Computed values

We ran SevenNet-l3i5 (machine-learned potential) on ZrNbN2 (P-6m2, hexagonal) and found that its formation energy is -1.40 eV/atom.
We ran r²SCAN on dhcp aluminium and found that its lowest optical phonon at the zone centre (negative if imaginary) is 94.57 cm⁻¹.
We ran PBEsol+D4 on tetragonal strontium acetylide (+3% uniaxial strain along [110], other dimensions held) (remark: without LO-TO splitting) and found that its highest zone-center phonon is 1865 cm-1. When unstrained SrC2 (I4/mmm) is measured, the highest zone-centre phonon is 1850 cm⁻¹ (powder).
When a sheet of BiSbSeTe2 (+3% biaxial strain in its plane) is calculated with GGA-PBE, the electron effective mass is 0.09 m_e.